Simulation summary

compound; space group; system; theory; remark; calculated electronic band gap [eV]; experiment
inverse perovskite rubidium auride oxide; -; -; GGA-PBEsol; doubtful: the gap is so narrow that the bands may be crossed or inverted; 0.1; -
hexagonal germanium dioxide; -; (0001) biaxial strain, ε = -1.5%; HSE06 hybrid DFT; -; 5.5; unstrained GeO2 (hexagonal, quartz type, P3121): band gap = 6.6 eV
Hg₃Cd₂S₃Se₂; No. 44; (001) biaxial strain, ε = -2.4%; r2SCAN meta-GGA; -; 0.2; -
magnesium selenide; No. 216; using the MgPo cell parameters; DD-RSH-CAM; -; 2.9; unstrained MgSe (zinc blende, F-43m): band gap = 4.05 eV (300 K)
AuK₅Br₄; No. 12; -; DD-RSH-CAM; -; 5.0; -
CdMgGe₂P₃As; No. 1; [010] axis strained uniaxially by +3%; B1WC; -; 1.8; -
InNiAuPd; No. 47; -; HSE06 hybrid DFT; -; 0.0; -
InNi₂PdSb; No. 156; at 10 GPa; HSE12; -; 0.0; -
CoMnZrGe; No. 216; (001) biaxial strain, ε = +3%; B3LYP+SOC; -; 1.2; -
Nb₂TaN₃; No. 123; -; HSE06 hybrid DFT; -; 0.0; -
NiCo₂Ru₂; No. 10; (001) biaxial strain, ε = -1%; HSE06 hybrid DFT; -; 0.0; -
Co₃HfB; No. 221; -; HISS; -; 0.0; -
platinum ditelluride; No. 164; applied [11̄00]–[112̄0] shear of +2.25%; HSE06 hybrid DFT; -; 0.0; PtTe2 (1T monolayer, P-3m1): band gap = 0.51 eV (monolayer, film, scanning tunneling spectroscopy)
W₅Ta; No. 65; at 6 GPa; HSE06 hybrid DFT; -; 0.0; -
CdInAlSe3Te; P1; +1.2% uniaxial strain along [100]; HSE06 hybrid DFT; -; 2.1; -
CaBaGe₂O₆; No. 225; -; HSE12; -; 2.5; -